DFT results

Task: estimate the hybrid DFT (HSE06) result for InCdLiTe2Se in P1 (ordering with P1 symmetry, 56% of pairs unlike).
Answer: heat of formation -0.77 eV/atom

Task: estimate the DFT (LDA) result for ordered PbS0.5Se0.5 in P3m1 (remark: doubtful: it includes the strain energy of another functional's geometry).
Answer: heat of formation -0.40 eV/atom

Q: What does r2SCAN+rVV10 give for Pb2ZnTe3 in Immm?
A: The heat of formation is -0.36 eV/atom.

Task: estimate the SOGGA result for Pb2Cd2SeTe3 in Amm2.
Answer: heat of formation -0.19 eV/atom

Task: estimate the hybrid DFT (HSE06) result for Ag2Li2MoO4 in C2/m (remark: doubtful: it includes the strain energy of another functional's geometry).
Answer: heat of formation -1.30 eV/atom

Task: estimate the DFT (r2SCAN) result for Ga3Se4 in R-3m (remark: doubtful: it includes the strain energy of another functional's geometry).
Answer: heat of formation -0.53 eV/atom

Q: What does DFT (r2SCAN) give for BiPbSbB2O7 in R3?
A: The heat of formation is -1.85 eV/atom.

Q: What does DFT (LDA) give for C14H10P2 in P21/c (remark: doubtful: it includes the strain energy of another functional's geometry)?
A: The heat of formation is 0.07 eV/atom.

Task: estimate the DFT (r2SCAN) result for In2HgPt3 in P4/mmm.
Answer: heat of formation -0.31 eV/atom

Q: What does r2SCAN-L give for Ga3Lu in Pm-3m (remark: doubtful: it includes the strain energy of another functional's geometry)?
A: The heat of formation is -0.44 eV/atom.
When it is measured, the formation enthalpy is -209 kJ/mol (high-temperature direct synthesis calorimetry).

Q: What does DFT-PBEsol give for GaAlCo4Nb2 in I-4m2?
A: The heat of formation is -0.30 eV/atom.

Q: What does OFR2 give for HfSc2Mg2 in I4/mmm?
A: The heat of formation is -0.05 eV/atom.

Task: estimate the hybrid DFT (HSE06) result for ScLuSb in I4/mmm (remark: doubtful: it includes the strain energy of another functional's geometry).
Answer: heat of formation -0.87 eV/atom

Task: estimate the OFR2 result for NiPt2Co3 in P3m1 (remark: doubtful: it includes the strain energy of another functional's geometry).
Answer: heat of formation 0.03 eV/atom

Task: estimate the PET-MAD-S 1.6 (machine-learned potential) result for Ti4GeC2P in P-6m2.
Answer: heat of formation -1.06 eV/atom

Task: estimate the PET-OMat-S (machine-learned potential) result for Al6Ni4CoIr in I4mm.
Answer: heat of formation -0.68 eV/atom